Compound; Symmetry; System; Theory; Remark; Result; experiment
Ba2NiSi3; P-62m; -; PBEsol; -; "phonon contribution to the resistivity at T = 300 K along the best-conducting axis 26.76 μΩ-cm; electrical resistivity anisotropy ratio (max/min) 7.17; Ziman resistivity ρ_e-ph at T = 77 K 10.94 μΩ-cm; phonon-limited temperature coefficient of resistivity α (300 K) 0.365 % per K; Drude relaxation time at 300 K 10.3 fs; PBEsol plasma energy 2.75 eV"; -
GaCr(BO3)2; R-3; -; r2SCAN+U; without scattering by spins; "BTE-calculated LTC along the a axis at 300 K using r2SCAN+U 24.68 W m⁻¹ K⁻¹; b-axis κ_L at 300 K from the phonon BTE with r2SCAN+U 24.68 W m⁻¹ K⁻¹; lattice thermal conductivity along the c axis at 300 K (BTE, r2SCAN+U) 22.14 W m⁻¹ K⁻¹; maximum directional κ_L at 300 K from the r2SCAN+U phonon Boltzmann transport equation 24.68 W m⁻¹ K⁻¹; κ_l,avg (300 K, isotopically pure, BTE, r²SCAN+U) 24.32 W m⁻¹ K⁻¹"; -
CeRu2Ge2; I4/mmm; -; r2SCAN+rVV10; -; "largest atomic magnetic moment 0.88 μB; magnetic polarization J 0.12 T; absolute DOS spin polarization at E_F 32 %; E(lowest non-FM order) − E(FM) 13 meV per magnetic atom"; ordered moment = 1.98 μB (for Ce, 1.5 K, neutron powder diffraction), saturation moment per atom = 0.43 μB
A15 Ti3Hg; Pm-3n; -; r2SCAN; -; spectrally averaged (400–700 nm) volume-normalised absorption of a small nanosphere in water 18.1 μm² per μm³; -
CdZrN2; P3m1; (10-11) surface; r2SCAN; may be polar; E_surf 1.35 J/m²; -
Ba2RhCu; P63/mmc; -; vdW-DF3-opt2; -; net magnetization 0.00 μ_B/atom; -
Bi3O5; C2/m; -; r2SCAN; -; mean atomic volume 16.2 Å^3/atom; -
cubic BaNbO3 (100) surface; -; -; r2SCAN; -; work function φ 1.83 eV; -
Sr3Ti5O12; Ia-3d; -; r2SCAN+U; -; "shear modulus of elasticity 58 GPa; E-modulus 151 GPa"; -
Mg3HgTe4; P-43m; -; Boltzmann equation in r2SCAN+rVV10; -; "coherence fraction κ_C/(κ_P + κ_C) at 300 K from r2SCAN BTE calculations 3.82 %; max-to-min anisotropy ratio of the phonon thermal conductivity at 300 K from r²SCAN BTE calculations 1.00; minimum principal component of κ_ph(300 K) from the BTE at the r²SCAN level 2.26 W m⁻¹ K⁻¹; average phonon broadening relative to mode frequency at 300 K from the BTE with the r2SCAN functional 1.89 %; r2SCAN BTE lattice thermal conductivity at 300 K, averaged over x, y and z 2.26 W m⁻¹ K⁻¹"; -
RbBi4Se7; C2/m; -; AMSET without the carriers' screening of phonons (r2SCAN's bands fitted to HSE06's, with spin-orbit coupling); -; "hole mobility at 900 K (AMSET) 1 cm²/(V s); peak thermoelectric power factor (PF) for holes calculated with AMSET at 900 K 4.2 μW/(cm K²); Seebeck coefficient calculated with AMSET at 900 K and a hole concentration of 10¹⁹ cm⁻³ 479 uV/K; peak p-type ZT at 900 K with an assumed lattice thermal conductivity 0.32; AMSET-calculated p-type mobility at 900 K along the axis with the second-highest mobility 1 cm²/(V s); polar optical phonon scattering rate of holes in the pure crystal at 900 K 629.2 per ps"; -
Ag2TiIn; Fm-3m; -; r2SCAN; -; formation energy from the elements -0.02 eV atom⁻¹; -
chalcopyrite AgAlS2; I-42d; -; r2SCAN+rVV10; -; bulk modulus B 73 GPa; -
CoPt2Al4; R-3m; -; PBEsol; -; calculated E_g 0.00 eV; -
ZnAlAsSe; R3m; -; Boltzmann equation in r2SCAN; -; "coherence fraction κ_C/(κ_P + κ_C) at 300 K from r2SCAN BTE calculations 0.32 %; max-to-min anisotropy ratio of the phonon thermal conductivity at 300 K from r²SCAN BTE calculations 1.21; minimum principal component of κ_ph(300 K) from the BTE at the r²SCAN level 15.99 W m⁻¹ K⁻¹; average phonon broadening relative to mode frequency at 300 K from the BTE with the r2SCAN functional 0.67 %; mean phonon thermal conductivity at 300 K calculated with the r2SCAN functional 18.2 W m⁻¹ K⁻¹"; -
Ag3Mg2SbO6; R-3c; -; HSE06 with spin-orbit coupling; -; "DOS effective mass of electrons in the n region 0.49 m0; calculated offset of the lowest direct gap above the band gap 0.00 eV"; -
Ag2CdGeTe4; I-4; -; Boltzmann equation in the hybrid HSE06; -; "off-diagonal share of the phonon thermal conductivity at 300 K calculated with HSE06 6.95 %; ratio of κ_L along the most conductive direction to that along the least conductive at 300 K (Boltzmann transport, HSE06) 1.05; lowest directional lattice thermal conductivity at 300 K from the Boltzmann transport equation with HSE06 1.24 W m⁻¹ K⁻¹; mean fractional phonon linewidth ⟨Γ/ω⟩ at T = 300 K from HSE06 4.6 %; average lattice thermal conductivity at 300 K from the Boltzmann transport equation (HSE06) 1.26 W m⁻¹ K⁻¹"; -
Sr4Cu2O7; P2_1/c; -; HSE06; -; calculated E_g 2.41 eV; -
Sr2Cu2ZrS5; C2/m; -; strained cells' levels (r2SCAN, without spin-orbit coupling); -; DP constant for holes 1.4 eV; -
ScAsS; P2_1/m; -; r2SCAN; -; formation energy from the elements -1.52 eV atom⁻¹; -
W3Ni2N; P4_132; -; r2SCAN; -; net magnetization 0.00 μ_B/atom; -
spinel ZnGa2O4; Fd-3m; -; r2SCAN; -; mean atomic volume 10.3 Å^3/atom; -
chalcopyrite AgAlSe2; I-42d; -; G₀W₀@r2SCAN, with spin-orbit coupling where it matters, at 300 K; -; conduction-band density of states mass from G₀W₀ 0.16 m0; -
CuAl5Se8; F-43m; -; HSEsol; -; net magnetization 0.00 μ_B/atom; -